Ni3Si (Pm-3m) was studied in GGA-PBEsol (remark: without LO-TO splitting), where its top zone-centre optical mode equals 329 cm⁻¹.
When Cu2O (Pn-3m) is measured, the highest zone-centre phonon is 605 cm⁻¹ (cuprite, single crystal, infrared reflectance with Kramers-Kronig transformation). Cu2O (copper oxide) (Pn-3m, #224) was studied in GGA-PBE (remark: without LO-TO splitting), where its top zone-centre optical mode equals 609 cm⁻¹.
ScSb (scandium antimonide) (Fm-3m, #225) (cell parameters taken from ScAs) was studied in LDA (remark: without LO-TO splitting), where its top zone-centre optical mode equals 322 cm⁻¹.
Within GGA-PBE, BaSrTi2O6 (P4mm) (+2.4% uniaxial strain along [100]) (remark: without LO-TO splitting) is found to have a top zone-centre optical mode of 766 cm⁻¹.
RuNiSi2 (P21) (+1.6% biaxial strain in the (100) plane, other dimensions held) was studied in LDA (remark: without LO-TO splitting), where its top zone-centre optical mode equals 428 cm⁻¹.
Within PBE+D3(BJ), NaBiO2 (sodium bismuth oxide) (P4mm, #99) (remark: without LO-TO splitting) is found to have a top zone-centre optical mode of 384 cm⁻¹.
Within PET-OMat-S (machine-learned potential), GaAl2BN4 (Pm, #6) (remark: without LO-TO splitting) is found to have a top zone-centre optical mode of 915 cm⁻¹.
AlBiSc2O6 (aluminum bismuth scandium oxide) (R32, #155) was studied in MACE-MPA-0 (machine-learned potential) (remark: without LO-TO splitting), where its top zone-centre optical mode equals 690 cm⁻¹.
Experiment gives unstrained GaAs (F-43m) a highest zone-centre phonon of 269.1 cm⁻¹ (polycrystal, 295 K, micro-Raman). GaAs (gallium arsenide) ((001) plane strained biaxially by +1.5%) was studied in MACE-MPA-0 (machine-learned potential) (remark: without LO-TO splitting), where its top zone-centre optical mode equals 243 cm⁻¹.
AgCuS (silver copper sulfide) (Cmcm, #63) (under biaxial strain of +3% in the (001) plane, other dimensions fixed) was studied in PET-OMat-S (machine-learned potential) (remark: without LO-TO splitting), where its top zone-centre optical mode equals 310 cm⁻¹.
Au4NF (P-43m, #215) (under 10 GPa) was studied in GGA-PBEsol (remark: without LO-TO splitting), where its top zone-centre optical mode equals 741 cm⁻¹.
Within LDA, CaSbI (Fmmm, #69) (remark: without LO-TO splitting) is found to have a top zone-centre optical mode of 214 cm⁻¹.
Sc2ZnO4 (R3m) was studied in rigid-ion Morse (force field) (remark: without LO-TO splitting), where its top zone-centre optical mode equals 883 cm⁻¹.
Measurements on TiO2 (rutile, P42/mnm) find a highest zone-centre phonon of 826 cm⁻¹ (single crystal, B2g mode). TiO2 (titanium oxide) (P4_2/nmc, #137) was studied in GGA-PBE (remark: without LO-TO splitting), where its top zone-centre optical mode equals 633 cm⁻¹.
Within MACE-MPA-0 (machine-learned potential), AuCuFe2P2 (gold copper iron phosphide) (P-4m2, #115) (remark: without LO-TO splitting) is found to have a top zone-centre optical mode of 306 cm⁻¹.
In experiments on RbI (Fm-3m), the highest zone-centre phonon is 76 cm⁻¹ (film, far-infrared transmission). Within GGA-PBEsol, CsCl-type RbI (Pm-3m) (-2% biaxial strain in the (001) plane) (remark: without LO-TO splitting) is found to have a top zone-centre optical mode of 70 cm⁻¹.
Within MACE-MPA-0 (machine-learned potential), HgZnTe2 (mercury zinc telluride) (R3m, #160) (remark: without LO-TO splitting) is found to have a top zone-centre optical mode of 157 cm⁻¹.
Ga4TeSe2S (P3m1, #156) was studied in PET-MAD-S 1.6+D3(BJ) (machine-learned potential) (remark: without LO-TO splitting), where its top zone-centre optical mode equals 324 cm⁻¹.
Within GGA-PBE, WC-type NbN (P-6m2, #187) (remark: without LO-TO splitting) is found to have a top zone-centre optical mode of 521 cm⁻¹.
Within MACE-MPA-0 (machine-learned potential), Ni4TiGeO8 (F-43m, #216) (remark: not the ground state; without LO-TO splitting) is found to have a top zone-centre optical mode of 730 cm⁻¹.
Experimentally, unstrained CdTe (F-43m) has a highest zone-centre phonon of 141 cm⁻¹ (Raman scattering). Within GGA-PBE, wurtzite CdTe ((0001) plane strained biaxially by +1%) (remark: without LO-TO splitting) is found to have a top zone-centre optical mode of 134 cm⁻¹.
In4Se3S (Pm-3m, #221) (+1.5% uniaxial strain parallel to [111]) was studied in PET-OMat-S (machine-learned potential) (remark: without LO-TO splitting), where its top zone-centre optical mode equals 130 cm⁻¹.
GaAlSb2 (P3m1) (-4.5% biaxial strain in the (11-20) plane) was studied in LDA (remark: without LO-TO splitting), where its top zone-centre optical mode equals 351 cm⁻¹.
niccolite (NiAs) (under 2.5 GPa) was studied in GGA-PBE (remark: without LO-TO splitting), where its top zone-centre optical mode equals 286 cm⁻¹.